DFT results

With DFT-HSE06, we obtain for the (100) facet of BaAlSiF [P4/nmm, No. 129] (12.6 Å film) a calculated smallest direct gap of 0.319 eV.
With SCAN+rVV10, we obtain for In2GaP2Sb [Cm] (remark: doubtful: the gap is so narrow that the bands may be crossed or inverted) a calculated smallest direct gap of 0.067 eV.
Calculations on a 2D form of NbSe2Cl2 [P-1, No. 2] (2 layers) with HSE06+D3 yield a calculated smallest direct gap of 2.078 eV.
With HISS, we obtain for the (11-20) surface of YZnAsO [R-3m] (3.9 Å film) a calculated smallest direct gap of 2.658 eV. In experiments on bulk YZnAsO (P4/nmm), the band gap is 1.9 eV (optical).
With DFT-PBEsol, we obtain for the (110) facet of Ba2MgSO6 [Fm-3m, No. 225] (11.0 Å film) a calculated smallest direct gap of 1.244 eV.
With HSE06+D3, we obtain for C2N2H5Cl [Cmc21] a calculated smallest direct gap of 6.643 eV.
With DFT-HSE06, we obtain for the (010) surface of PbCd2SeTe2 [Cm] (4.5 Å film) a calculated smallest direct gap of 2.598 eV.
Calculations on the (100) facet of K2TlPO4 [Imm2, No. 44] (8.5 Å film) with DFT-HSE06 yield a calculated smallest direct gap of 3.380 eV.